r2SCAN+U run on Rb₄Mn₃F₁₁ [P4/mmm] (remark: the magnetic order is undecided) finished: largest atomic magnetic moment = 4.11 μB, volume magnetization μ0M = 0.16 T, absolute spin polarisation at the Fermi level = 12 %, magnetic energy difference ΔE = E_other − EFM (lowest-energy other order) = -9 meV per magnetic atom
DFT-r2SCAN run on RbRhF₃ [Pm-3m] finished: largest atomic magnetic moment = 0.81 μB, volume magnetization μ0M = 0.15 T, absolute spin polarisation at the Fermi level = 100 %, magnetic energy difference ΔE = E_other − EFM (lowest-energy other order) = 13 meV per magnetic atom
DFT-r2SCAN run on MnCrVS₃ [Cc] finished: largest atomic magnetic moment = 4.19 μB, volume magnetization μ0M = 0.00 T, magnetic energy difference ΔE = E_other − EFM (lowest-energy other order) = -178 meV per magnetic atom
DFT-PBE run on rock-salt NiO finished: largest atomic magnetic moment = 1.37 μB, volume magnetization μ0M = 0.00 T, magnetic energy difference ΔE = E_other − EFM (lowest-energy other order) = -263 meV per magnetic atom [experiment: ordered moment 2.2 μB (for Ni, 300 K, magnetic X-ray scattering)]
DFT-PBE run on RbCrBr3 [P63/mmc] finished: largest atomic magnetic moment = 3.51 μB, volume magnetization μ0M = 0.00 T, absolute spin polarisation at the Fermi level = 0.0 %, magnetic energy difference ΔE = E_other − EFM (lowest-energy other order) = -5 meV per magnetic atom
r2SCAN+U run on Mo₂O₅ [C2/c] finished: largest atomic magnetic moment = 0.64 μB, volume magnetization μ0M = 0.29 T, absolute spin polarisation at the Fermi level = 100 %, magnetic energy difference ΔE = E_other − EFM (lowest-energy other order) = 7 meV per magnetic atom
r2SCAN+U+rVV10 run on RbNaMn₂O₄ [C2/m] finished: largest atomic magnetic moment = 3.34 μB, volume magnetization μ0M = 0.00 T, magnetic energy difference ΔE = E_other − EFM (lowest-energy other order) = -43 meV per magnetic atom
DFT-r2SCAN run on Sr₃Cu₂Fe₂O₅Se₂ [I4/mmm] finished: largest atomic magnetic moment = 3.59 μB, volume magnetization μ0M = 0.00 T [experiment: ordered moment 3.6 μB (for Fe, 2 K, neutron powder diffraction)]
r2SCAN+rVV10 run on Tc₃O₈Cl₂ [C2/m] finished: largest atomic magnetic moment = 1.50 μB, volume magnetization μ0M = 0.00 T, magnetic energy difference ΔE = E_other − EFM (lowest-energy other order) = -39 meV per magnetic atom
DFT-r2SCAN run on C15 YFe₂ finished: largest atomic magnetic moment = 2.58 μB, volume magnetization μ0M = 0.86 T, absolute spin polarisation at the Fermi level = 75 %, magnetic energy difference ΔE = E_other − EFM (lowest-energy other order) = 81 meV per magnetic atom [experiment: ordered moment 1.77 μB (cubic, for Fe, from net magnetization and neutron Y moment), saturation moment per atom 0.967 μB (0 K)]
r2SCAN+U run on Mn(BF4)F [Cmc21] finished: largest atomic magnetic moment = 4.13 μB, volume magnetization μ0M = 0.00 T, magnetic energy difference ΔE = E_other − EFM (lowest-energy other order) = -12 meV per magnetic atom
r2SCAN+U+rVV10 run on MnWBr₅ [C222₁] finished: largest atomic magnetic moment = 4.46 μB, volume magnetization μ0M = 0.00 T
DFT-r2SCAN run on Zr₄CoSi [I422] finished: largest atomic magnetic moment = 1.26 μB, volume magnetization μ0M = 0.00 T, absolute spin polarisation at the Fermi level = 0.0 %, magnetic energy difference ΔE = E_other − EFM (lowest-energy other order) = -59 meV per magnetic atom
DFT-PBE run on MnF₂ [I4/mcm] finished: largest atomic magnetic moment = 4.34 μB, volume magnetization μ0M = 0.00 T, magnetic energy difference ΔE = E_other − EFM (lowest-energy other order) = -28 meV per magnetic atom [experiment: MnF2 (rutile, P42/mnm): ordered moment 5 μB (for Mn)]
DFT-PBE run on MgFe₂Ge₂ [I4/mmm] finished: largest atomic magnetic moment = 1.81 μB, volume magnetization μ0M = 0.53 T, absolute spin polarisation at the Fermi level = 15 %, magnetic energy difference ΔE = E_other − EFM (lowest-energy other order) = 1 meV per magnetic atom
DFT-r2SCAN run on GdRuZn₂ [Fm-3m] finished: largest atomic magnetic moment = 7.11 μB, volume magnetization μ0M = 1.36 T, absolute spin polarisation at the Fermi level = 6 %, magnetic energy difference ΔE = E_other − EFM (lowest-energy other order) = 10 meV per magnetic atom
DFT-PBE run on B20 CrSi finished: largest atomic magnetic moment = 0.28 μB, volume magnetization μ0M = 0.15 T, absolute spin polarisation at the Fermi level = 5 %, magnetic energy difference ΔE = E_other − EFM (lowest-energy other order) = 0.0 meV per magnetic atom
r2SCAN+U run on A-site-ordered perovskite GdCu₃Fe₄O₁₂ finished: largest atomic magnetic moment = 6.94 μB
r2SCAN+rVV10 run on Cs₂BiCrS₄ [R-3m] (remark: the magnetic order is undecided) finished: largest atomic magnetic moment = 3.00 μB, volume magnetization μ0M = 0.17 T, magnetic energy difference ΔE = E_other − EFM (lowest-energy other order) = 0.0 meV per magnetic atom
DFT-r2SCAN run on Mn₄H₉ [R-3m] finished: largest atomic magnetic moment = 3.36 μB, volume magnetization μ0M = 0.00 T, absolute spin polarisation at the Fermi level = 0.0 %, magnetic energy difference ΔE = E_other − EFM (lowest-energy other order) = -25.9 meV per magnetic atom
r2SCAN+U run on Rb₂NiO₃ [C2/m] finished: largest atomic magnetic moment = 1.93 μB, volume magnetization μ0M = 0.00 T, magnetic energy difference ΔE = E_other − EFM (lowest-energy other order) = -3 meV per magnetic atom
r2SCAN+U run on Cr₂TcO₆ [P4₂/mnm] finished: largest atomic magnetic moment = 2.31 μB, volume magnetization μ0M = 0.90 T, absolute spin polarisation at the Fermi level = 100 %, magnetic energy difference ΔE = E_other − EFM (lowest-energy other order) = 16 meV per magnetic atom
DFT-r2SCAN run on KCr₅Te₈ [C2/m] finished: largest atomic magnetic moment = 3.23 μB, volume magnetization μ0M = 0.45 T, absolute spin polarisation at the Fermi level = 99 %, magnetic energy difference ΔE = E_other − EFM (lowest-energy other order) = 13 meV per magnetic atom
r2SCAN+U run on LiCoPO₄ [Pc] finished: largest atomic magnetic moment = 2.53 μB, volume magnetization μ0M = 0.00 T, magnetic energy difference ΔE = E_other − EFM (lowest-energy other order) = -3 meV per magnetic atom [experiment: LiCoPO4 (olivine, Pnma): ordered moment 3.35 μB (for Co); LiCoPO4 (olivine, orthorhombic, Pnma): saturation moment per atom 0.5143 μB (along b, pulsed-field magnetization)]
r2SCAN+rVV10 run on CrAsTe₃ [R3m] finished: largest atomic magnetic moment = 3.20 μB, volume magnetization μ0M = 0.00 T, magnetic energy difference ΔE = E_other − EFM (lowest-energy other order) = -4 meV per magnetic atom
DFT-HSE06 run on Bi₂CoMnO₆ [R3] finished: largest atomic magnetic moment = 2.70 μB, volume magnetization μ0M = 0.58 T, magnetic energy difference ΔE = E_other − EFM (lowest-energy other order) = 6 meV per magnetic atom
r2SCAN+rVV10 run on K₄WMoTc₂O₁₂ [I4₁/amd] finished: largest atomic magnetic moment = 1.31 μB, volume magnetization μ0M = 0.00 T, magnetic energy difference ΔE = E_other − EFM (lowest-energy other order) = -220 meV per magnetic atom
DFT-r2SCAN run on K2CoMnO4 [I-4] finished: largest atomic magnetic moment = 2.81 μB, volume magnetization μ0M = 0.00 T, absolute spin polarisation at the Fermi level = 100 %
r2SCAN+U run on MnBrCl [Pnma] finished: largest atomic magnetic moment = 4.50 μB, volume magnetization μ0M = 0.00 T, magnetic energy difference ΔE = E_other − EFM (lowest-energy other order) = -14 meV per magnetic atom
r2SCAN+U run on Na₂Ni₂F₉ [R3] (remark: the magnetic order is undecided) finished: largest atomic magnetic moment = 2.15 μB, volume magnetization μ0M = 0.23 T, magnetic energy difference ΔE = E_other − EFM (lowest-energy other order) = 0.0 meV per magnetic atom
DFT-PBE run on Rb₃Mn₂As₂F [I4/mmm] finished: largest atomic magnetic moment = 3.58 μB, volume magnetization μ0M = 0.00 T, absolute spin polarisation at the Fermi level = 0.0 %, magnetic energy difference ΔE = E_other − EFM (lowest-energy other order) = -442 meV per magnetic atom
r2SCAN+U run on CdMn₂O₃ [Immm] finished: largest atomic magnetic moment = 4.24 μB, volume magnetization μ0M = 0.00 T, magnetic energy difference ΔE = E_other − EFM (lowest-energy other order) = -33 meV per magnetic atom